PBE+U gives Os2NiO6 (R-3m) a highest spin moment of any atom of 1.720 Bohr magnetons. PBEsol gives Mg2AsI (R3m) (-3% biaxial strain in the (0001) plane) an a of 4.287 angstrom, a unit-cell parameter c of 22.62 angstrom, a density of 3.466 g/cm³, a ⟨dNN⟩ of 2.579 angstrom, a d_min(I–first shell) of 2.913 angstrom and a maximum first-shell I–neighbour separation r_max of 3.327 angstrom. r²SCAN gives rock-salt LaAs (Fm-3m) (-1% biaxial strain in the (001) plane) an atomic volume of 29.3 Å3/atom. In the lab, unstrained LaAs (Fm-3m) shows a volume of 29.09 Å³/atom (diffraction). r2SCAN+rVV10 gives a 2D slab of BiMnSbTe4 (strained +3.6% along both in-plane axes) a hole conductivity effective mass (directional harmonic mean) of 0.442 m0 and a highest spin moment of any atom of 4.389 Bohr magnetons. Tersoff (force field) gives 4H-germanium (+5.4% shear, axes [1-100] and [11-20]) a lowest ω_opt(Γ) (< 0 if imaginary) of 73.57 cm⁻¹. HSE06 gives cadmium sulfide (No. 216) (using the CdSe cell parameters) a computed smallest valence-to-conduction band gap at the same k-point of 1.386 eV. When unstrained CdS (sphalerite, F-43m) is measured, the band gap is 2.4 eV. PET-OMat-S (machine-learned potential) gives NaAgClBr (R3m) an elastic stiffness constant C44 of 5.38 GPa. PBE gives NiPtSi2 (No. 31) (Pm site ordering, fraction of unlike pairs = 100%) a density of states within about 0.4 eV of the Fermi energy of 0.300 states/eV per atom and a total-energy difference E − E(ordered Pmc21) of 12.90 meV/atom.